Simulation summary

Crystal & Space group & Case & Method & Volume per atom [Å³ per atom] & expt. \\
\hline
ZnMg$_2$O$_3$ & I4/mmm, #139 & - & MACE-MPA-0 (machine-learned potential) & 9.8 & - \\
GeBi$_2$Sb$_2$Se$_7$ & P3m1, #156 & - & rVV10 & 28.2 & - \\
BiNaS$_2$ & P4/mmm, #123 & at 2 GPa & SevenNet-l3i5 (machine-learned potential) & 22.5 & - \\
pyrite-type MgF$_2$ & - & at 10 GPa & SevenNet-0 (machine-learned potential) & 9.5 & MgF2 (P42/mnm) at ambient pressure: volume 10.73 Å³/atom (diffraction) \\
YNiC2 & Amm2 & - & PBE & 12.2 & - \\
delta′-NbN & - & - & PBE & 10.7 & volume 10.55 Å³/atom (diffraction) \\
WSiC$_2$ & P6$_3$mc, #186 & -4.5% [0001] uniaxial strain & PBE & 11.5 & - \\
NbTaS$_3$Se & P3m1, #156 & (0001)-plane biaxial strain: -0.8% & PBE+D3(BJ) & 19.1 & - \\
Zn$_4$MgO$_5$ & R3m, #160 & - & PBE & 12.3 & - \\
HgK$_4$P$_2$ & R-3m, #166 & - & PBEsol & 34.9 & volume 35.78 Å³/atom (diffraction) \\
NaKGeAs$_2$ & Ima2, #46 & (001)-plane biaxial strain: -1% & PBE & 28.9 & - \\
Mg$_2$CaSb$_2$ & P-3m1, #164 & +1.2% [1-100] uniaxial strain & PBE & 29.0 & unstrained Mg2CaSb2 (P-3m1): volume 28.51 Å³/atom (diffraction) \\
RhNiMo$_6$ & Pm-3, #200 & - & PBE & 15.0 & - \\
Ga$_4$PtRhLi$_2$ & R-3m, #166 & (0001)-plane biaxial strain: -1% & r2SCAN & 13.7 & - \\
Zn$_2$Ti & Fd-3m, #227 & initial space group R32 & PBEsol & 14.5 & Zn2Ti (P63/mmc): volume 15.19 Å³/atom (diffraction) \\
Zn$_2$SSe & R-3m, #166 & - & PBE & 18.0 & - \\